Computed values

- ordered Zr0.5Ti0.5N (C2/m): LAK (remark: doubtful: it includes the strain energy of another functional's geometry) E_form -1.76 eV per atom
- BaMnSb2 (I4/mmm), +2% isotropic strain within the (001) plane: MACE-MPA-0 (machine-learned potential) cell volume per atom 31.4 A^3/atom; vs experimental value: unstrained BaMnSb2 (I4/mmm): volume = 31.22 Å³/atom (diffraction)
- MgScGaSnN4 (Pm), +1.2% isotropic strain within the (100) plane: PW91 cell volume per atom 14.1 A^3/atom
- ordered Mg0.5Cd0.5O (P4/mmm): PBEsol crystal density 6.082 g/cm3, average nearest-neighbour interatomic distance 2.258 Å, unit-cell edge length a 3.193 Å, c lattice constant 4.517 Å, mean bond length between the Mg site and its 6 nearest neighbours 2.258 Å
- PbHfSi2O8 (Imm2): LDA calculated minimum vertical band gap 1.422 eV
- Cu2InGaO4 (P2/m): r2SCAN+D4 cell volume per atom 12.2 A^3/atom
- WOS (Cmmm), uniaxially strained by +1% along [100]: PBEsol near-Fermi-level density of states (DOS, window half-width ≈ 0.2 eV) 0.333 states/eV per atom, strain-induced change in total energy 1.694 meV/atom, uniaxial normal stress (compression negative) 4.119 GPa
- CuTl5Se8 (P-42m): PET-MAD-S 1.6 (machine-learned potential) elastic tensor component C44 21.68 GPa, ν (Hill average) 0.281, polycrystalline longitudinal sound velocity 2.651 km/s, transverse acoustic velocity v_T in polycrystalline form 1.462 km/s, Debye temperature Θ_D from the average sound velocity 157.1 K
- L12-ordered Fe3Pt: PBEsol (remark: doubtful) bulk modulus K 196 GPa
- 6H-SiC (P6_3mc), +1.2% isotropic strain within the (11-20) plane: GFN1-xTB (tight binding) strain-induced change in total energy 4.562 meV/atom, mean biaxial stress (tension positive) 5.300 GPa
- ordered Sc0.875In0.125N (P2/m), -3% isotropic strain within the (001) plane: PBE strain-induced change in total energy 32.45 meV/atom, mean biaxial stress (tension positive) -15.27 GPa
- hexagonal La2O3, uniaxially strained by +1% along [0001]: r2SCAN+D3(BJ) (remark: doubtful) electron band mass 1.35 mₑ
- Ce2SnPbO6 (R3): HSE06 calculated minimum vertical band gap 2.587 eV
- ZrNBr, 2D sheet: LDA calculated E_gap 1.76 eV
- GeSi2 (C2/m): GW (G0W0@PBE) calculated minimum vertical band gap 1.557 eV
- Ba2RuTaO6 (P4/mmm): revTPSS magnetization M 0.11 μ_B/atom